Computed values

According to GW (G₀W₀@PBE), orthorhombic GeS (Pnma) (+2% uniaxial strain along [010]) has a calculated minimum direct band gap of 1.658 eV. Experiment gives unstrained GeS (Pnma) a smallest direct gap of 1.59 eV (single crystal, 295 K, photoreflectance).
According to DFT-PBE, S2Se2SnZr (C2) (uniaxially strained by +3% along [010], zero transverse strain) has a mean nearest-neighbour distance of 2.470 Å, a min. Se–1NN distance of 2.558 Å and a largest Se–ligand distance in the first coordination shell of 2.571 Å.